Computed values

Calculations on trigonal Al3NiCoCu in P3m1, trigonal with PET-OMat-S (machine-learned potential) yield an atomic volume of 12.3 Å³ per atom.

With DFT (LDA), we obtain for monoclinic CrWB8 in C2/m, monoclinic (+2.4% biaxial strain in the (010) plane) a mean density of states in a window of roughly ±0.2 eV centred on E_F of 0.108 states/eV per atom.

With PET-OMat-S (machine-learned potential), we obtain for tetragonal NbScGe2Te2 in P4mm, tetragonal an atomic volume of 21.1 Å³ per atom.

Calculations on orthorhombic GeSi5 in Imm2, orthorhombic with revPBE yield a softest optical mode frequency at q = 0 (negative if unstable) of 119.0 cm⁻¹.

Calculations on rhombohedral AlLuO3 in R3c, rhombohedral (+0.8% biaxial strain in the (0001) plane) with DFT-PBEsol yield an atomic volume of 10.1 Å³ per atom.

Calculations on Ru3Co2Al5 in P2/m with SevenNet-0 (machine-learned potential) yield an E_f of -0.68 eV/atom.

With GW (G₀W₀@PBE), we obtain for rock-salt RbBr (-3% uniaxial strain along [001], other dimensions held) a computed E_gap of 6.80 eV. Experimentally, unstrained RbBr (rock salt, Fm-3m) has a band gap of 7.2 eV (mostly low-temperature values).

With DFT-PBE, we obtain for tetragonal HfZr2C3 in I4/mmm, tetragonal an atomic volume of 12.9 Å³ per atom.

Calculations on a two-dimensional (2D) nanosheet of Zr2S3Se with DFT (LDA) yield an ionisation energy of 6.32 eV.

With DFT-PBE, we obtain for WO3 in P4/nmm a density ρ of 6.756 g/cm^3, an average distance from each atom to its closest neighbor of 1.829 Å, a length of lattice vector a of 5.339 Å, a c of 3.999 Å and a d_min(W–any atom) of 1.751 Å. In experiments on it, a = 5.303, c = 3.935 Å (diffraction). In experiments on WO3 (P21/c), the density is 7.16 g/cm³ (specific gravity).

With LAK, we obtain for hexagonal Hf6BSn2 in P-62m, hexagonal a mean density of states in a window of roughly ±0.2 eV centred on E_F of 0.406 states/eV per atom.

With PBE+D3(BJ), we obtain for trigonal WVS2Se2 in P3m1, trigonal a density ρ of 6.956 g/cm^3, an average distance from each atom to its closest neighbor of 2.418 Å, a length of lattice vector a of 3.215 Å, a c of 12.19 Å and a mean V-site bond distance (CN = 6) of 2.410 Å.

With MACE-MPA-0+D3(BJ) (machine-learned potential), we obtain for monoclinic PbSiCl6 in C2, monoclinic (-1.2% uniaxial strain along [100]) a total energy per atom referenced to zero strain of 0.148 meV per atom and a uniaxial stress (tension positive) of -0.141 GPa.

With MACE-MPA-0 (machine-learned potential), we obtain for tetragonal PdNa2I6 in I4/mmm, tetragonal (remark: doubtful: it relaxed to a cell whose proportions differ from the given one's by over 8%) an E_f of -0.70 eV/atom.

With DFT (LDA), we obtain for trigonal SiGe3 in P3m1, trigonal (+0.75% biaxial strain in the (0001) plane) a lattice strain Δd/d_0 of the (0001) planes of -0.249 %.

Calculations on orthorhombic Fe7P6As in Cmc21, orthorhombic with DFT-PBE yield a length of lattice vector a of 21.96 Å, a lattice parameter b of 5.832 Å and a c of 5.173 Å.